L10 MnPd (P4/mmm) | r2SCAN meta-GGA | shear modulus: 74 GPa | Young's modulus: 188 GPa
triclinic MnTlF₆ (P1̄) | r²SCAN+U | magnetic moment: 0.00 μB per atom
cubic Al₁₂AuY₄ (Im3̄m), (100) surface plane | r2SCAN meta-GGA | surface energy: 1.28 J/m²
monoclinic FeK₃O₃ (C2/m) | r²SCAN+U | volume: 17.9 Å³ per atom; vs observed: volume 18.04 Å³/atom (diffraction)
tetragonal GaNi₄Fe₃ (I4/mmm) | r2SCAN meta-GGA | formation energy: -0.16 eV per atom
Sr2(NO3)(OH)3 (P-62m) | r²SCAN+rVV10 | density: 3.64 g/cm³ | energy above competing phases: -28 meV/atom | cohesive energy: 4.48 eV/atom
NiRhAs (P4/nmm) | r2SCAN meta-GGA | relative energy of the half-Heusler form: -76 meV per atom
tetragonal magnesium cyanamide (I4̄2d) | DD-r²SCANH | excess of the least direct gap over the band gap by DD-r2SCANH: 0.30 eV
tetragonal Zr₂Ba₃S₇ (I4/mmm) | r²SCAN+rVV10 | formation energy: -2.21 eV per atom
Al2CS (R-3m) | HSE06 hybrid DFT | theoretical band gap: 2.31 eV
Cr5Ga (P-3m1), (11-21) surface | r2SCAN meta-GGA | surface energy: 2.38 J/m²
monoclinic ordered Mg₀.₅Hg₀.₅F₂ (P2₁/c) | r²SCAN+rVV10 | density: 6.77 g/cm³ | energy above competing phases: 39 meV/atom | cohesive energy: 3.75 eV/atom
Dy4NiZn (F-43m), (111) surface, no spin | r2SCAN meta-GGA | surface energy: 1.14 J/m²
triclinic Ti₁₁Ba₄O₂₆ (P1) | r²SCAN+U | shear modulus: 63 GPa | Young's modulus: 161 GPa
rock-salt sodium fluoride (Fm3̄m) | the relaxation of a second structure type (r²SCAN) | theoretical change of the functional's gap to the zinc-blende form: -1.02 eV | change of volume to the zinc-blende form: 33.8 %
ZnV3O7 (Pnma) | r²SCANh | theoretical least direct gap: 2.63 eV | density: 4.13 g/cm³ | energy above competing phases: 30 meV/atom